| crystal | symmetry | case | expt. | theory | volume [Å³/atom] |
|---|---|---|---|---|---|
| monoclinic O8Ti3Zr | #8 | -2% biaxial strain in the (100) plane | - | DFT (PBE) | 13 |
| α-cristobalite SiO2 | P43212 | -1% uniaxial strain along [110] | unstrained SiO2 (P41212): volume 14.36 Å³/atom (301 K, diffraction) | DFT (PBE) | 15 |